Simulation summary

Formula; Symmetry; System; Method; Remark; Volume [Å³ per atom]; expt.
MoN (molybdenum mononitride); #62; -; HSE12; -; 10; MoN (P63mc): volume 10.01 Å³/atom (diffraction)
Sr2Zn3Al; P-6m2; -; MACE-MPA-0 (machine-learned potential); -; 26; -
Br2I2Sn; #15; external pressure of 3 GPa; DFT-LDA; -; 31; -
TaO2 (tantalum dioxide); #164; -; rev-vdW-DF2; -; 13; TaO2 (I41/a): volume 11.31 Å³/atom (diffraction)
Ni5GeSn; P4/mmm; -; hybrid DFT (HSE06); -; 13; -
S3Se3Sn5Zn; #146; -; DFT (r2SCAN); -; 31; -
ZrMo3S4Se2Te2; P1; -; rVV10; doubtful: it relaxed to a cell whose proportions differ from the given one's by over 8%; 22; -
RbS2Sc; #194; -; hybrid DFT (HSE06); -; 24; RbS2Sc (R-3m): volume 23.98 Å³/atom (293 K, diffraction)
Ba4LiZn; #123; -; DFT (r2SCAN); -; 47; -
AsIn6NP4; #146; biaxially strained by -1% in the (0001) plane; DFT-LDA; -; 23; -
KNa2AsS4; I-42m; -; r²SCANh; -; 26; -
F4FeLi; #65; uniaxial [100] strain of +1.6%; DFT (PBEsol); -; 11; -